DFT results

Q: What does r2SCAN meta-GGA give for monoclinic HgCd2Mg2SeTe4 (Cm)?
A: The volume is 33 Å³/atom.

Q: What does HSE03+SOC give for trigonal AgGeBi (P3m1)?
A: The lowest optical phonon at the zone centre (negative if imaginary) is 44.90 cm⁻¹.

Task: estimate the mTASK result for normal spinel Al2MgO4 (-0.8% uniaxial strain along [110]).
Answer: calculated smallest direct gap 8.347 eV

Task: estimate the GGA-PBEsol result for Zr6RhNi (Pm-3).
Answer: volume 19 Å³/atom

Q: What does r²SCAN50 give for tetragonal zircon VBiO4 (I41/amd)?
A: The calculated band gap is 6.6 eV.

Q: What does SevenNet-l3i5 (machine-learned potential) give for rhombohedral SnCs2TeO6 (R3)?
A: The volume is 20 Å³/atom.

Task: estimate the PET-MAD-S 1.6 (machine-learned potential) result for tetragonal ZnCdTe2 (I-42d).
Answer: volume 32 Å³/atom

Q: What does r2SCAN meta-GGA give for cubic Mg6GeO8 (Fm-3m) (-1.5% biaxial strain in the (001) plane)?
A: The volume is 10 Å³/atom.

Q: What does r²SCAN+rVV10 give for MgPb3Sn2Te6 (C2/m) (remark: doubtful: it includes the strain energy of another functional's geometry)?
A: The formation energy is -0.5 eV/atom.

Task: estimate the HSE06 hybrid DFT result for tetragonal Zr2LaSrO6 (I-42m) (on the lattice of SrLaTi2O6).
Answer: density of states within about 0.2 eV of the Fermi level 0.223 states/eV per atom

Q: What does PET-OMat-S (machine-learned potential) give for WGe5C6 (C222)?
A: The volume is 13 Å³/atom.

Q: What does PBEsol+SOC give for hexagonal PuCl3 (P63/m) (+4.5% biaxial strain in the (0001) plane, other dimensions held) (remark: doubtful)?
A: The density of states within about 0.2 eV of the Fermi level is 2.073 states/eV per atom.

Q: What does r2SCAN meta-GGA give for tetragonal GaAgZr4 (I422)?
A: The resistivity times mean free path, ρλ (along c) is 15.24 10⁻¹⁶ Ω m².

Task: estimate the r2SCAN meta-GGA result for Al6N2P3As (P3m1).
Answer: formation energy -0.7 eV/atom

Q: What does AM05 give for orthorhombic NiVCaSb2 (F222)?
A: The net magnetic moment is 0.3 μB/atom.

Q: What does HSE06 hybrid DFT give for monoclinic AgTe2 (C2/c)?
A: The calculated band gap is 0.0 eV.

Q: What does GLLB-SC give for trigonal Zn2BeS3 (P3m1)?
A: The hole mass (harmonic mean over directions) is 0.479 m_e.

Q: What does GGA-PBEsol give for rhombohedral Tl3PS3 (R3m)?
A: The elastic constant C13 is 21.18 GPa, the elastic constant C33 is 40.40 GPa, the elastic constant C44 is 3.84 GPa, the Poisson's ratio (Hill average) is 0.445 and the longitudinal speed of sound in a polycrystal is 2.076 km/s.

Q: What does r²SCAN+D3(BJ) give for monoclinic TaLaBa2O6 (C2/m) (-2% biaxial strain in the (001) plane)?
A: The volume is 16 Å³/atom.

As measured, unstrained Li2O (CaF2 type, Fm-3m) has a density of 2.013 g/cm³.
Task: estimate the GGA-PBEsol result for Li2O (P42/mnm) (+1% biaxial strain in the (001) plane).
Answer: lattice constant a 4.331 Å, lattice constant c 3.053 Å, density 1.733 g/cm³, mean distance to the nearest neighbour 1.908 Å, shortest distance from O to its first shell of neighbours 1.908 Å and longest distance from O to its first shell of neighbours 1.914 Å

Task: estimate the HSE06 hybrid DFT result for rhombohedral LuNa3Br6 (R3).
Answer: density 3.868 g/cm³, mean distance to the nearest neighbour 2.817 Å, lattice constant a 7.362 Å, lattice constant c 19.85 Å and mean distance from the Br site to its 4 nearest neighbours 2.948 Å

Task: estimate the rVV10 result for orthorhombic SbF3 (Cmcm) (remark: doubtful: it relaxed to a cell whose proportions differ from the given one's by over 8%; without LO-TO splitting).
Answer: highest zone-center phonon frequency 407 cm-1

Q: What does rVV10 give for triclinic Sn4Al2O11 (P-1) (remark: doubtful)?
A: The hole mass (harmonic mean over directions) is 4.575 m_e.

Measurements on LaRbO2 (R-3m) find a volume of 19.82 Å³/atom (diffraction).
Q: What does DFT-LDA give for rhombohedral LaRbO2 (R-3m)?
A: The volume is 19 Å³/atom.